DFT results

| Crystal | Symmetry | Case | experiment | Functional | Remark | Result |
|---|---|---|---|---|---|---|
| AlIn2N3 | P3m1, #156 | - | - | GLLB-SC | - | calculated smallest direct gap 1.143 eV |
| IIn | - | 2D sheet, in-plane uniaxial ε = +0.5%, ⊥ shortest lattice translation | - | PBE | - | ionization energy 4.9 eV |
| Co6Ge5SiTi | P6mm, #183 | -0.75% [0001] uniaxial strain | - | PBEsol | - | mean transverse strain 0.228 % |
| CdCoF4 | I4_1/a, #88 | - | - | r²SCAN | - | calculated gap between filled and empty bands at the mesh's k-points, which can be wider than the band gap (0 if under 0.1 eV) 1.71 eV |
| Al2HfO6Sr | R32, #155 | - | - | HSE06 | - | calculated smallest direct gap 5.301 eV |
| SSn | Pnma, #62 | - | - | SevenNet-l3i5 (machine-learned potential) | - | lowest optical phonon at the zone centre (negative if imaginary) 24.76 cm⁻¹ |
| GeO5W | I4mm, #107 | - | - | PBEsol | doubtful: it includes the strain energy of another functional's geometry | formation energy -1.7 eV per atom |
| HfSi6Ta2 | C222, #21 | - | - | PET-OMAD-S (machine-learned potential) | - | formation energy -0.6 eV per atom |
| FeMn2Pt | P4/mmm, #123 | cell parameters taken from Mn2FeNi | - | PBE | - | calculated band gap 0.0 eV |
| Ba2HfO6Ti | P4/mmm, #123 | - | - | PET-OMAD-S (machine-learned potential) | doubtful: the cells may differ in a second way, such as a distortion that only some of them made, so their differences needn't come from the stated change | energy relative to the Pmm2 order 3.329 meV/atom |
| Ge2N2O | Cmc2_1, #36 | cell parameters taken from Ti2N2O | - | PBEsol | - | bulk modulus 82 GPa |
| Hg2S7SeZn6 | P3m1, #156 | +2% biaxial (11-20) strain at constant perpendicular cell length | - | PBE | - | electron effective mass 0.10 electron masses |
| HfO6SnSrTi | Pmm2, #25 | - | - | SevenNet-l3i5 (machine-learned potential) | without LO-TO splitting | highest zone-center phonon 738 cm⁻¹ |
| Ba2AuSbS4 | Pmmm | at 1.5 GPa | - | r2SCAN+D3(BJ) | - | calculated band gap 0.0 eV |
| alpha-Bi2Pd | C2/m | started as C2/m | volume = 24.95 Å³/atom (diffraction) | PBE+D3(BJ) | - | volume 25 Å³ per atom |
| PdTe2 | P-3m1 | at 1.5 GPa | - | PBE | without LO-TO splitting | highest zone-center phonon 179 cm⁻¹ |
| BiSb3Se6 | R3m, #160 | - | - | PBE+D3(BJ) | - | volume 27 Å³ per atom |
| Li2Ba2Cd3Sn3 | Cm | - | - | PBE | - | density of states within about 0.2 eV of the Fermi level 0.459 states/eV per atom |
| AgC6 | P6/mmm | - | - | LDA | - | density of states within about 0.2 eV of the Fermi level 0.131 states/eV per atom |
| BrFePZn | - | 2D sheet | - | LDA | not the ground state | magnetic moment 0.7 μB per atom |
| GeN2OSi | Cm, #8 | +1.5% [010] uniaxial strain | - | PBE | doubtful | hole mass (harmonic mean over directions) 2.551 m_e |
| CHfNZr | Cm, #8 | - | - | rev-vdW-DF2 | - | density of states within about 0.2 eV of the Fermi level 0.242 states/eV per atom |
| LaO3Y | P3m1, #156 | - | - | MACE-MPA-0+D3(BJ) (machine-learned potential) | - | volume 15 Å³ per atom |
| ClIn | - | 2D sheet, cell parameters taken from InBr | - | RPBE | - | calculated band gap 3.0 eV |
| Ge4SiSn3 | R3, #146 | +2% biaxial (0001) strain at constant perpendicular cell length | - | PBE | - | density of states within about 0.2 eV of the Fermi level 0.372 states/eV per atom; energy relative to the unstrained cell 4.952 meV/atom; mean in-plane stress, positive in tension 1.694 GPa |
| O6ScSn2Ta | Fm-3m, #225 | under an applied pressure of 10 GPa | - | r²SCAN | - | volume 13 Å³ per atom |
| Na2FeCdAs2 | P-4m2 | spins alternating (110) planes | - | PBE | doubtful: it includes the strain energy of another functional's geometry | energy relative to the ferromagnetic start -55.43 meV per Fe atom |
| Pb2AlNbO6 | Pmm2 | on the lattice of Pb2TiNbO6 | - | PBEsol | - | calculated band gap 1.6 eV |
| GaSbSrZr | Amm2, #38 | -2% [100] uniaxial strain | - | PBE | - | density of states within about 0.2 eV of the Fermi level 0.652 states/eV per atom; mean Fermi velocity 3.409 10⁵ m/s; uniaxial stress, positive in tension -1.112 GPa |
| Ni2PtSi8Ti | Cmmm, #65 | - | - | BLYP | - | calculated band gap 0.0 eV |
| WVO4 | Cmmm | +2.4% uniaxial strain along [100], other dimensions held | - | WC | - | calculated band gap 0.0 eV |
| Li2Sn2C3 | R3m | +1.6% biaxial strain in the (0001) plane, other dimensions held | - | PBEsol | - | density of states within about 0.2 eV of the Fermi level 0.348 states/eV per atom; energy relative to the unstrained cell 4.541 meV/atom; mean in-plane stress, positive in tension 3.401 GPa |